Calculations on PdPtSbBi (P3m1, No. 156) with PET-MAD-S 1.6 (machine-learned potential) yield an average volume per atom of 22 Å3/atom.

Calculations on RuTi (Pm3̄m, No. 221) (at p = 3 GPa) with optB88-vdW yield an average volume per atom of 14 Å3/atom. In the lab, RuTi (Pm-3m) at ambient pressure shows a volume of 14.47 Å³/atom (diffraction).

With PBE+U, we obtain for PbPd₂Gd₂ (P4/mbm, No. 127) a heat of formation of -0.8 eV atom⁻¹.

With rigid-ion Morse (force field), we obtain for GeSi₃O₈ (Cmmm, No. 65) (remark: without LO-TO splitting) a maximum zone-center phonon frequency (no LO-TO splitting) of 1022 cm-1.

Calculations on PbGe (F4̄3m, No. 216) (+1.5% (110) biaxial strain) with PET-OMat-S (machine-learned potential) yield an elastic strain energy of 3.620 meV/atom and a mean in-plane normal stress in the tension-positive convention of 1.215 GPa.

Calculations on AlIn₂Cu₃O₆ (C2/m, No. 12) (at p = 6 GPa) with DFT (PBE) yield a lattice constant a of 11.65 angstrom, a b of 3.116 angstrom, a c-axis length of 9.408 angstrom, a density of 6.075 g/cm³, an average nearest-neighbor distance of 1.901 angstrom and a minimum first-shell coordination distance d_min of O of 1.813 angstrom.

With DFT (LDA), we obtain for Hf₂Si₂SO₇ (Cm, No. 8) a theoretical minimum direct energy gap of 3.644 eV.

Calculations on Ga2AlInO6 (R3) (at 4 GPa) with PBE0@PBE yield a theoretical E_g of 5.2 eV.

With DFT (PBE), we obtain for NbYBa₂O₆ (Fm3̄m, No. 225) an average volume per atom of 15 Å3/atom. As measured, it has a volume of 14.99 Å³/atom (diffraction).

With DFT (r2SCAN), we obtain for GaAlCu₂O₄ (P3̄m1, No. 164) a VRH shear modulus G of 74.77 GPa, a VRH-averaged elastic modulus E of 197.2 GPa, an elastic tensor component C11 of 285.2 GPa, an elastic tensor component C12 of 87.32 GPa and an elastic tensor component C13 of 101.6 GPa.

With DFT (PBEsol), we obtain for Ga₅PAs₄ (I4̄m2, No. 119) (remark: doubtful: it includes the strain energy of another functional's geometry) a heat of formation of -0.3 eV atom⁻¹.

Calculations on Ti₃SrBa₂O₉ (Amm2, No. 38) (+1.2% (001) biaxial strain) with DFT (PBEsol) yield a longest Sr bond length in the first coordination shell of 2.855 angstrom and a perpendicular strain ε_⊥ along the (001) normal of -0.626 %.

Calculations on MgGeN₂ (P3m1, No. 156) (+0.5% (0001) biaxial strain) with DFT (PBE) (remark: doubtful: the gap is so narrow that the bands may be crossed or inverted) yield a theoretical minimum direct energy gap of 0.078 eV. As measured, MgGeN2 (Pna21) has a band gap of 4.28 eV (film, optical transmittance).

Calculations on Co3Fe (Pm-3m) (on the lattice of Pt3Fe) with DFT (PBE) yield a net spin moment of 2.0 μB per atom.

Calculations on Ge₂S₃Se (P3m1, No. 156) with PBE+D3(BJ) yield a heat of formation of -0.3 eV atom⁻¹.

With revTPSS, we obtain for Pt₆CoMn (P4/mmm, No. 123) a net spin moment of 0.9 μB per atom.